Computed values

Compound, Symmetry, Theory, Result, measured
Pd2OF2, I41/amd, r²SCAN, CBM effective mass 3.00 mₑ, -
GdAu2Zn3, #191, r²SCAN, unscreened Drude plasma energy 5.33 eV; minimum unscreened ħω_p over polarizations 4.74 eV; energy of the lowest plasmon mode 10.71 eV; negative of the ratio of the real to the imaginary part of the permittivity at 633 nm 0.65; total solar absorptance of an opaque surface 34 %; visible light transmission (VLT) through a 10 nm film 38 %, -
BaEr2S4, #62, r²SCAN, minimum Er–S interatomic distance 2.67 Å; minimum Ba–S interatomic distance 3.18 Å, -
CaIrZnSn, #12, r²SCAN, interband ε2 at 0.5 eV 49; interband ε2 at 0.75 eV 29; interband ε2 at 1 eV 27; interband ε2 at 1.25 eV 24; interband ε2 at 1.5 eV 23; interband ε2 at 2 eV 10, -
MnNi4Cu, P21/m, r²SCAN, magnetic moment per atom 1.03 μB/atom, -
Sr3B6O11(OH)2, #2, r²SCAN, cell volume per atom 10.4 Å3/atom, "volume 10.44 Å³/atom (298 K, diffraction)"
C8H16Cl2CuHg2N8, #2, HSE06, largest unsigned sphere-projected magnetic moment among copper sites 0.69 μB, -
C11H13NO, #4, r2SCAN+rVV10, elastic constant C44 4.9 GPa; elastic constant C55 5.0 GPa; elastic constant C66 14.0 GPa; elastic constant C15 0.7 GPa; elastic constant C25 -0.6 GPa; elastic constant C35 0.5 GPa, -
LiMgPtSb, #216, r²SCAN, minimum Li–Mg interatomic distance 2.81 Å; minimum Li–Sb interatomic distance 2.81 Å; minimum Mg–Pt interatomic distance 2.81 Å, -
Ba2Cd3In, #8, r²SCAN, 5p orbital population per In atom (occupied states) 3.5; DOS-weighted average of E − EF over occupied In 5p states -1.43 eV, -
La2Ni2O5, #84, r2SCAN+U, K0 146 GPa, -
In5Cl9, #167, r2SCAN+rVV10, mean atoms-in-molecules (AIM) basin volume for In 23.7 Å³; mean atoms-in-molecules (AIM) basin volume for Cl 28.5 Å³, -
C4H6N4O, #14, r2SCAN+rVV10, formation energy relative to the convex hull 158 meV per atom; cohesive energy per atom 4.68 eV atom⁻¹; D_calc 1.51 g/cm3, -
C22H36CuN6O12, #2, r2SCAN+rVV10, CBM effective mass 21.00 mₑ, -
C24H28F10N2O6, P-1, r2SCAN+rVV10, cell volume per atom 9.1 Å3/atom, -
La2Cu4ZnSn, #164, r²SCAN, R at λ = 450 nm 47 %; R at λ = 550 nm 51 %; R at λ = 633 nm 57 %; R at λ = 650 nm 57 %, -